DFT results

compound	space group	case	theory	remark	result	experiment
Ba₂UCrO₆	Fm3̄m, No. 225	-	DFT-PBEsol	-	incompressibility 155 GPa	-
Pd₃Ni₅	P4/mmm, No. 123	-	WC	-	density of states N(E) averaged over approximately EF ± 0.2 eV 1.592 states/eV per atom; spin polarisation in the vicinity of the Fermi level -74.27 %; largest local magnetic moment (spin contribution) 0.767 μ_B; MAE (positive for easy axis) 0.006 meV per atom; Ku 0.076 MJ/m³; orbital contribution to the magnetic moment of the most magnetic element 0.067 μ_B	-
TiRuAl₂	F4̄3m, No. 216	under biaxial strain of +2.25% in the (111) plane, other dimensions fixed	DFT-r2SCAN	-	electron effective mass m* 0.39 m0	-
Ag4Pb	C2/m	-	DFT-PBEsol	-	calculated band gap 0.00 eV	-
BiN₂F₅	Immm, No. 71	(100) biaxial strain, ε = -1.5%	evGW0@r²SCAN	-	calculated minimum direct energy gap 7.271 eV	-
PtCu₃Al	Imm2, No. 44	under +3.38% shear between [001] and [100]	DFT-r2SCAN	-	calculated band gap 0.00 eV	-
Hf₂SnS₄Se₂	P3m1, No. 156	P = 2 GPa	HSE12s	-	calculated minimum direct energy gap 2.030 eV	-
HfPd4Al3	R-3m	-1% biaxial strain in the (0001) plane	DFT-r2SCAN	-	cell parameter a 4.369 Å; length of lattice vector c 22.00 Å; density 9.385 g/cm^3; average distance from each atom to its closest neighbor 2.632 Å; smallest first-neighbour distance of hafnium 2.751 Å; d_max from Hf to its first coordination shell 2.800 Å	-
Ga₄AlBAs₆	P3m1, No. 156	lattice fixed to that of Ga₄AlBP₆	evGW@r²SCAN	-	calculated band gap 1.13 eV	-
LaTaN₂O	Fmmm, No. 69	ε_[100] = -3%, uniaxial	HSE03	-	calculated minimum direct energy gap 1.470 eV	unstrained LaTaN2O (alloy, Imma): band gap = 2.0 eV (optical measurement)
TaNb₅Mo₆	Immm, No. 71	(100) biaxial strain, ε = -1.5%	DFT-r2SCAN	-	d_max from Ta to its first coordination shell 2.809 Å; εzz (z normal to the (100) plane) 1.730 %	-
Ta2WMoN4	P3m1	at 8 GPa	DFT-HSE06	-	density of states N(E) averaged over approximately EF ± 0.2 eV 0.235 states/eV per atom	-
CsLiHgTe₂	I4̄m2, No. 119	-	DFT-r2SCAN	without LO-TO splitting	highest-frequency Γ mode without LO–TO splitting 263 1/cm	-
Ti2Ni6B	Fm-3m	-	DFT-PBEsol	-	formation energy -0.37 eV atom⁻¹	-
Sc₂STe₂	R3̄m, No. 166	-	rev-vdW-DF2	-	density of states N(E) averaged over approximately EF ± 0.2 eV 0.192 states/eV per atom	-
RhPt₂Cu₄Ni	I4/mmm, No. 139	(001) biaxial strain, ε = -1.5%	HISS+SOC	doubtful: the cells may be in different spin or electronic states, so their differences needn't come from the stated change	density of states N(E) averaged over approximately EF ± 0.2 eV 0.539 states/eV per atom; E_strained − E_unstrained 0.183 meV per atom; average in-plane stress (tensile positive) -1.075 GPa	-